When ZrCO4 in I4_1/amd is calculated with DFT (LDA) (remark: without LO-TO splitting), the maximum zone-center phonon frequency (no LO-TO splitting) is 1005 cm⁻¹.

When blue gold (AuIn2) (+3% biaxial strain parallel to (111)) is calculated with PET-MAD-S 1.6 (machine-learned potential) (remark: without LO-TO splitting), the maximum zone-center phonon frequency (no LO-TO splitting) is 116 cm⁻¹.

We ran DFT-PBEsol on InAl3Sb4 in P-43m (remark: without LO-TO splitting) and found that its maximum zone-center phonon frequency (no LO-TO splitting) is 320 cm⁻¹.

We ran PET-OMat-S+D3(BJ) (machine-learned potential) on rock-salt barium sulfide in Fm-3m (+0.8% biaxial strain parallel to (001)) (remark: without LO-TO splitting) and found that its maximum zone-center phonon frequency (no LO-TO splitting) is 152 cm⁻¹. When unstrained BaS (Fm-3m) is measured, the highest zone-centre phonon is 150 cm⁻¹ (infrared reflection TO mode).

We ran DFT-PBEsol on In2AlNAs2 in I-4m2 (remark: without LO-TO splitting) and found that its maximum zone-center phonon frequency (no LO-TO splitting) is 418 cm⁻¹.

When half-Heusler TiPdGe is calculated with DFT-PBEsol (remark: without LO-TO splitting), the maximum zone-center phonon frequency (no LO-TO splitting) is 249 cm⁻¹.

We ran DFT-PBEsol on A15 Ta3Sb (remark: without LO-TO splitting) and found that its maximum zone-center phonon frequency (no LO-TO splitting) is 219 cm⁻¹.

We ran DFT-PBE on hexagonal nickel(II) telluride (remark: without LO-TO splitting) and found that its maximum zone-center phonon frequency (no LO-TO splitting) is 195 cm⁻¹.